Simulation summary

formula & symmetry & case & expt. & method & result \\
\hline
hexagonal CsH(10-10) surface & P6$_3$/mmc & 7.4 Å slab & CsH (Fm-3m): band gap 4.4 eV (at zero pressure) & HSE06 & theoretical minimum vertical band gap 2.392 eV \\
Sc2InAlN4 & P4mm & (110) surface, 11.1 Å film & - & HSE06 & theoretical minimum vertical band gap 1.985 eV \\
monoclinic Ag$_2$HgSeSiTe$_3$(010) surface & Cm & 13.1 Å slab & - & r2SCAN & theoretical minimum vertical band gap 1.073 eV \\
Mg3BN3 & P4/mmm & (110) surface, 10.9 Å film & - & PBEsol & theoretical minimum vertical band gap 0.753 eV \\
tetragonal ordered CdS$_{0.5}$Se$_{0.5}$ & I-42d & - & - & HSE06 & theoretical minimum vertical band gap 1.740 eV \\
GaInAs2 & Pmc21 & (110) surface, 3.6 Å film & Ga0.5In0.5As (alloy, F-43m): band gap 0.72 eV (polycrystal, 300 K, direct, n = 5e16 to 2.5e18 cm-3, photoconductivity) & HSE06 & theoretical minimum vertical band gap 2.332 eV \\
O$_2$RbSc & - & film, in (110) orientation,, ~10 Å thick, indexed on the ordered crystal's axes & - & HISS & theoretical minimum vertical band gap 4.587 eV \\
hexagonal KTe(11-20) surface & P6$_3$/mmc & 11.1 Å slab & - & N12 & theoretical minimum vertical band gap 0.849 eV \\
tetragonal Pb$_4$S$_5$Sn(100) surface & I4/m & 4.6 Å slab & - & r²SCAN+rVV10 & theoretical minimum vertical band gap 0.402 eV \\
CdGeN$_2$ & - & film, in (010) orientation,, ca. 14 Å thick, in the ordered crystal's own setting, outermost Cd sites occupied by Hg & - & HSE06 & theoretical minimum vertical band gap 2.264 eV \\
trigonal Br$_6$CsGeSc(11-20) surface & P312 & 10.5 Å slab & - & HSE06 & theoretical minimum vertical band gap 3.890 eV \\
monoclinic Br$_6$Tl$_2$Zr(001) surface & C2/m & 12.2 Å slab & - & HSE06 & theoretical minimum vertical band gap 3.737 eV \\
tetragonal AgCuIn$_2$Se$_4$ & I-42m & - & AgCuIn2Se4 (alloy, I-42d): band gap 1.14 eV (film, optical absorption) & HSE06 & theoretical minimum vertical band gap 0.608 eV; hole effective mass (harmonic mean over directions) 0.200 m0 \\
trigonal Al$_2$In$_2$NP$_3$(11-20) surface & P3m1 & 9.6 Å slab & - & HSE12s & theoretical minimum vertical band gap 1.540 eV \\
trigonal ordered Mg$_{0.5}$Cd$_{0.25}$Hg$_{0.25}$Se(11-20) surface & P3m1 & 4.3 Å slab & - & r2SCAN & theoretical minimum vertical band gap 2.604 eV \\
orthorhombic CNa & Immm & - & - & HSE06 & theoretical minimum vertical band gap 4.825 eV \\